DFT results

anatase-type tin(IV) oxide by rigid-ion Morse (force field) => mean atomic volume 13.2 A^3/atom; vs experiment: SnO2 (P42/mnm): volume = 11.91 Å³/atom (diffraction)
MgPb<sub>3</sub>Se<sub>2</sub>Te<sub>2</sub> (R3m, no. 160) by DFT-HSE06 => mean atomic volume 29.7 A^3/atom
ZrNbV4 (F-43m), +1% uniaxial strain along [111] by optB88-vdW => mean atomic volume 15.7 A^3/atom
ordered SrScIn<sub>0.75</sub>Ga<sub>0.25</sub> (I4mm, no. 107), +2% [110] uniaxial strain by PET-OMat-S (machine-learned potential) => mean atomic volume 32.1 A^3/atom
iron orthotantalate (F222, no. 22) by DFT-r2SCAN => mean atomic volume 12.3 A^3/atom
Zr4PdZn (P4/mmm) by PET-OMat-S (machine-learned potential) => mean atomic volume 20.4 A^3/atom
MgCaSe<sub>2</sub> (C2/m, no. 12) by DFT (LDA) => mean atomic volume 26.6 A^3/atom
ZrGe<sub>2</sub>N<sub>4</sub> (R3m, no. 160) by DFT (LDA) => mean atomic volume 11.1 A^3/atom
CoPtO<sub>2</sub> delafossite, -1.5% isotropic strain within the (10-10) plane by DFT-PBEsol => mean atomic volume 9.9 A^3/atom
MgZnGa (P63/mmc) by DFT-r2SCAN => mean atomic volume 17.3 A^3/atom
baria (P4<sub>2</sub>/mnm, no. 136) by DFT-r2SCAN => mean atomic volume 27.0 A^3/atom
In7Sn2 (P-31m) by r²SCAN+SOC => mean atomic volume 26.5 A^3/atom